First-principles data

Compound	Symmetry	System	Method	Remark	Result	experiment
GeSn2N4	P21/m	+1.5% uniaxial strain along [001]	GGA-PBEsol	-	average volume per atom 15.2 Å³/atom	-
AlGaAsSb	No. 160	-	GGA-PBEsol	-	enthalpy of formation -0.18 eV atom⁻¹	-
sulvanite-type TaCu3S4	No. 215	-	GGA-PBEsol	without LO-TO splitting	highest optical phonon frequency at Γ 416 cm-1	TaCu3S4 (P-43m): highest zone-centre phonon 413 cm⁻¹ (nanostructure, Raman)
Cu3Au-type Ir3Zr	-	+0.5% biaxial strain parallel to (001)	PW91	-	electronic density of states near the Fermi level (within about 0.2 eV) 0.714 states/eV per atom; average electron speed at the Fermi level 4.997 10⁵ m/s	-